First-principles data

scheelite-type YVO4, -3% biaxial (100) strain at constant perpendicular cell length by HSE06 → calculated direct gap Eg,dir 4.411 eV; vs observed: unstrained YVO4 (I41/amd): optical gap 4.0 eV (approximate absorption edge)
CsRbLiGaH6 [No. 156] by AFQMC → crystal binding energy relative to isolated atoms 2.246 eV/atom
HfMnAu4 [No. 123] by MS-B86bl → ΔEf -0.48 eV/atom
CaF2 [Fm-3m] by PBEsol → atomic volume 13.3 Å3/atom; vs observed: volume 13.59 Å³/atom (diffraction)
NaInSiO4 [No. 82] by PBEsol (remark: doubtful) → directionally averaged hole effective mass (harmonic mean) 6.268 m_e
CrGe2 [No. 180], cell parameters taken from CrSi2 by PBEsol → calculated band gap Eg 0.25 eV
MgBe2HgTe4 [P-42m] by MACE-MPA-0 (machine-learned potential) (remark: doubtful: the cell and its end members may not have kept one structure) → mixing energy relative to Be3HgTe4 and Mg3HgTe4 in the P-43m structure 21.78 meV/atom
Al4GeSb2Te [No. 121] by HSE06 → ρ 4.076 g cm⁻³, ⟨dNN⟩ 2.552 Å, cell parameter a 6.080 Å, unit cell dimension c 12.16 Å, average distance from Al to its 4 nearest neighbors 2.637 Å